First-principles data

Y2PdCu3 [Pmc2_1], no spin by r2SCAN => cell volume per atom 18.2 Å3/atom
Ru7B3 [P6_3mc] by r2SCAN => cell volume per atom 11.3 Å3/atom; vs observed: volume = 11.37 Å³/atom (diffraction)
Na2AuSb [Cmcm] by r2SCAN => cell volume per atom 25.5 Å3/atom; vs observed: volume = 25.62 Å³/atom (diffraction)
TlInS2-III [P63/mmc] by r2SCAN+rVV10 => cell volume per atom 23.7 Å3/atom; vs observed: volume = 23.43 Å³/atom (diffraction)
ZrTiN [Pmmn] by revTPSS => cell volume per atom 14.3 Å3/atom
AgInTeS [I2_12_12_1] by HSE06 => cell volume per atom 29.2 Å3/atom
GdNi9In2 [P4/mbm] by r2SCAN => cell volume per atom 13.4 Å3/atom
Zr2Mn3Ir [R-3m] by r2SCAN => cell volume per atom 16.4 Å3/atom